TiMoN2 [P-3m1, trigonal] was studied in SevenNet-l3i5 (machine-learned potential), where its Voigt–Reuss–Hill shear modulus equals 84.29 GPa, its Young's modulus (Voigt–Reuss–Hill average) equals 228.9 GPa, its elastic stiffness constant C11 equals 379.9 GPa, its elastic stiffness constant C12 equals 222.8 GPa, its elastic stiffness constant C13 equals 160.6 GPa and its elastic stiffness constant C33 equals 583.0 GPa. Within DFT (LDA), Ag3Ir [Pm-3m, cubic] is found to have a computed bandgap of 0.00 eV. Within DFT-PBEsol, Ti substituting for Sb in a sheet of BiSbTe3 (1 in 4) (remark: doubtful) is found to have a WF of 4.19 eV. Ge substituting for Ga (6-fold site) in Mg2Ga3AlO8 [Imm2, orthorhombic] (site fraction 1/6) was studied in DFT-PBE (remark: doubtful: it includes the strain energy of another functional's geometry), where its energy of substitution equals 2.30 eV. Within r2SCAN+D3(BJ), a neutral As vacancy (next to 3 Al and 1 Ga) in GaAlNAs [P3m1] (32-atom cell) is found to have a density of electronic states g(E) within roughly 0.4 eV on either side of the Fermi level of 0.122 states/eV per atom. A (110)-oriented surface of CuAu-type NaBi (9.6 Å thick film) was studied in r2SCAN+rVV10, where its density of electronic states g(E) within roughly 0.2 eV on either side of the Fermi level equals 0.385 states/eV per atom. Experimentally, bulk Ca2PbO4 (orthorhombic, Pbam) has a band gap of 2.94 eV (powder). Within HSE06@PBE, a (010)-oriented surface of calcium plumbate (Ca2PbO4) [Pbam, orthorhombic] (9.7 Å thick film) is found to have a computed bandgap of 2.92 eV. A (11-20)-oriented surface of SnSi3 [P3m1, trigonal] (H-passivated thin film, t = 8.0 Å) was studied in HSEsol, where its EA equals 3.02 eV. A 2D form of WTeS [C2/m, monoclinic] (layer count 1) was studied in DFT-r2SCAN, where its directional harmonic mean hole mass ⟨1/m_h*⟩⁻¹ equals 1.825 m_0. Within DFT-PBE, a neutral missing Si atom (next to 2 Cr, 3 Mo and 5 Si) in MoCr2Si6 [C222, orthorhombic] (36-atom simulation cell) is found to have a mean radial displacement of the defect's first coordination shell (positive outward) of -0.051 Å and a largest displacement of a host atom of 0.191 Å. CdHgZn2Se2S2 [Pm, monoclinic] was studied in Stillinger-Weber (force field), where its V/N equals 23.8 Å³/atom. Within HSE06@PBE, a 2D form of boron nitride (BN) [Fmm2, orthorhombic] (3 ML) is found to have an ionization energy of 6.51 eV. A (010)-oriented surface of Fe5Ni [Cmmm, orthorhombic] (5.9 Å thick film) was studied in DFT-PBEsol, where its γ_surf equals 2.75 J m-2. Within DFT-PBE, a sheet of GeSe is found to have a cell length a of 3.974 Å, a b of 4.256 Å, a mean nearest-neighbour distance of 2.530 Å, a distance between the outermost atomic planes of 2.603 Å and an average distance between Se and its 3 nearest neighbours of 2.621 Å. A (110)-oriented surface of CoCuAl [F-43m, cubic] (3.9 Å thick film) was studied in DFT-PBE, where its γ_surf equals 1.17 J m-2. Within DFT-PBEsol, the (001) surface of Hf3Co2Ge3 [Cmcm] (6.6 Å film) is found to have a mean nearest-neighbour distance of 2.496 Å, a slab thickness between the outermost nuclei of 5.465 Å and a separation of the closest pair of atoms of 2.317 Å.